Compound, Space group, Case, Theory, Remark, Result, experiment
(211)-oriented B2 ScPd surface, -, -, r2SCAN, -, work function 3.36 eV, -
MgGa2SnAs4, I-42m, -, HSEsol, -, static permittivity 12.6, -
CaGd2Te4, I-42d, -, r2SCAN, -, bulk modulus 44 GPa, -
Mg2In2Te5, C2, -, r2SCAN+rVV10, -, volume 34.9 Å³/atom, -
Sr3Ge2N2, P21/m, -, r2SCAN, -, energy of formation -0.81 eV/atom, -
Zr3InH2, P4/mmm, -, "r2SCAN, from the Fermi surface", -, mean plasma frequency 3.61 eV, -
Ga4Sb3As, I-42m, -, r2SCAN+rVV10, -, lattice thermal conductivity in its best direction at 300 K by the Boltzmann equation in r2SCAN 22.94 W/(m K), -
MgZn3Se4, I-42m, -, "AMSET without the carriers' screening of phonons (r2SCAN's bands fitted to HSE06's, with spin-orbit coupling)", -, share of polar phonons in the pure crystal's scattering of electrons at 900 K 95 %; ratio of the best axis's peak power factor with electrons at 900 K by AMSET to the worst axis's at that doping 1.0; peak power factor with electrons at 900 K by AMSET along the best axis 4.7 μW/(cm K²); conductivity with 10¹⁹ electrons per cm³ at 900 K by AMSET 92 S/cm; mobility with 10¹⁹ electrons per cm³ at 900 K by AMSET 57 cm²/(V s), -
Mn5C2, C2/c, spin-paired calculation, r2SCAN+rVV10, -, energy of formation 0.20 eV/atom, -
Pr2NI, P63/mmc, -, r2SCAN, 4f moments left out, net moment 0.00 μB/atom, -
ZnV2O4, I41/a, -, "HSE06, on the structure from r2SCAN+U, of the electrons alone, at long wavelengths", -, birefringence 0.056; refractive index 2.133, -
BaSn2S5, Pccn, -, r2SCAN, -, shear modulus 19 GPa; Young's modulus 47 GPa, -
Sr2CaTeO6, P21/c, "temperature: 300, mass of: Sr, mass: 40.1", "Boltzmann equation in r2SCAN, with Sr's mass set to 40.1", -, "share of the lattice thermal conductivity that is tunnelling between modes at 300 K by the Boltzmann equation in r2SCAN, with one element's mass changed 12.27 %; share of the heat-carrying phonons' scattering that is by four-phonon collisions at 300 K by the Boltzmann equation in r2SCAN, with one element's mass changed 11.4 %; free path beyond which half of the heat is carried at 300 K by the Boltzmann equation in r2SCAN, with one element's mass changed 26.7 nm; lattice thermal conductivity along a at 300 K by the Boltzmann equation in r2SCAN, with one element's mass changed 3.37 W/(m K); lattice thermal conductivity along b at 300 K by the Boltzmann equation in r2SCAN, with one element's mass changed 3.26 W/(m K); lattice thermal conductivity along c at 300 K by the Boltzmann equation in r2SCAN, with one element's mass changed 3.57 W/(m K)", -
tetragonal thallium monoselenide, -, -, HSEsol, -, theoretical least direct gap 0.95 eV; theoretical band gap with spin-orbit coupling 0.44 eV; density 8.50 g/cm³; energy above competing phases -23 meV/atom, "smallest direct gap 0.99 eV (in the basal plane, polarised optical measurement), band gap 0.74 eV (298 K), density 8.15 g/cm³ (tetragonal)"
YSc2O4, Cmcm, -, "phonons alone in PBEsol, at 300 K", -, mean free path of electrons at 300 K 6.6 nm, -
HfZrTi2Sb2, I4mm, -, PBEsol, -, net moment 0.00 μB/atom, -
wurtzite gallium mononitride, -, -, r2SCAN, -, density 6.11 g/cm³; energy above competing phases -646 meV/atom; cohesive energy 4.47 eV/atom, "density 6.15 g/cm³ (298 K), cohesive energy 4.48 eV per atom (printed per chemical bond, four bonds per atom pair)"
Ta2S, I4/mmm, -, vdW-DF3-opt2, -, density 11.75 g/cm³; energy above competing phases 77 meV/atom; states at Fermi level 0.66 per eV per atom, -
GaSi3C3N, Pm, (010) surface, r2SCAN, may be polar, surface energy 2.82 J/m2, -
Dy2NiPtO6, P21/c, -, r2SCAN+U, -, volume 11.4 Å³/atom, -
NaMoN2, Pbca, -, r2SCAN, -, bulk modulus 56 GPa, -
ZrTeS, P3m1, -, r2SCAN+rVV10, -, energy of formation -1.42 eV/atom, -
GaAl2P3, Imm2, (011) surface, r2SCAN, may be polar, surface energy 1.23 J/m2, -
Sr2SiS4, P21/m, (011) surface, r2SCAN+rVV10, -, surface energy 0.45 J/m2, -